Simulation summary

monoclinic SnCu2S3 by DFT-PBE -> atomic volume 20.6 Å³ per atom [lab value: volume = 20.11 Å³/atom (diffraction)]
NbRuO4 (Cmmm), (001) biaxial strain, ε = -2.4% by DFT-PBE -> longest Ru bond length in the first coordination shell 2.019 angstrom, (001) out-of-plane strain 3.175 %
GaSiGe2 (P1), P1 order with 62% unlike pairs by MS2 (remark: doubtful: it includes the strain energy of another functional's geometry) -> ΔHf 0.24 eV/atom
In2O3 (R3m) by DFT-PBEsol -> lowest zone-centre optic mode frequency (negative when imaginary) 90.83 1/cm
ZnSiSe3 (Cm), at a pressure of 0.5 GPa by rVV10 (remark: doubtful) -> hole eff. mass (directional harmonic avg.) 0.512 m_0
CuLi (Pm-3m) by DFT-PBEsol (remark: doubtful) -> average distance from each atom to its closest neighbor 2.528 angstrom, lattice constant a 2.919 angstrom, ⟨d⟩ from the Cu site to its 8 NNs 2.528 angstrom
layered MnLi2O3 (C2/m), (001) biaxial strain, ε = +1.5% by vdW-DF (remark: doubtful) -> electron effective mass m* 3.89 m_0
Zr3HfCN3 (R3m), +1.5% uniaxial deformation along [1-100], cell otherwise fixed by DFT-PBEsol -> density of states N(E) averaged over approximately EF ± 0.2 eV 0.308 states/eV per atom, strain energy Es 3.741 meV/atom, σ_uniaxial (tensile > 0) 6.796 GPa
SnCuAg2 (P21/m), (010) biaxial strain, ε = -1.5% by DFT-PBEsol -> computed band gap 0.00 eV
Ni2La2I (P-6m2) by DFT-PBE -> density of states N(E) averaged over approximately EF ± 0.2 eV 0.918 states/eV per atom
Ga2Y (P6/mmm) by DFT-r2SCAN -> ρ_calc 6.069 g/cm³, average distance from each atom to its closest neighbor 2.665 angstrom, lattice constant a 4.173 angstrom, c lattice constant 4.143 angstrom, ⟨d⟩ from the Ga site to its 3 NNs 2.409 angstrom [lab value: a = 4.217, c = 4.111 Å (AlB2 type)]
Nb3C2 (P63/mmc) by DFT (LDA) (remark: doubtful: it includes the strain energy of another functional's geometry) -> ΔHf -0.41 eV/atom
K3LiCr2O8 (P-3m1) by DFT-r2SCAN (remark: doubtful: it includes the strain energy of another functional's geometry) -> ΔHf -2.13 eV/atom
Sr3AsBi (Pm-3m) by DFT-PBEsol -> atomic volume 39.0 Å³ per atom
ZrWC (P42/mcm) by DFT (LDA) (remark: doubtful: it includes the strain energy of another functional's geometry) -> relative energy vs. Ima2 ordering 19.03 meV/atom
TiO2 (Pnma), +3% biaxial (001) strain at constant perpendicular cell length by DFT (LDA) (remark: doubtful) -> hole eff. mass (directional harmonic avg.) 1.976 m_0 [lab value: unstrained TiO2 (anatase, I41/amd): hole mass = 0.8 m_e (298 K)]